| compound | symmetry | system | observed | method | calculated smallest direct gap [eV] |
|---|---|---|---|---|---|
| Bi₂Sb₂SeTe₂S₃ | - | free-standing 2D crystal | - | r²SCAN+rVV10 | 0.851 |
| tungsten ditelluride | - | free-standing 2D crystal | - | DFT-HSE06 | 1.728 |
| In₂GaP₃ | Imm2 | - | - | GW (G0W0@PBE) | 1.546 |
| α-quartz silica | P3₁21 | under biaxial strain of +3% in the (112̄0) plane | unstrained SiO2 (P42/mnm): optical gap 8.75 eV (single crystal, 290 K, optical absorption threshold) | HSE03 | 7.160 |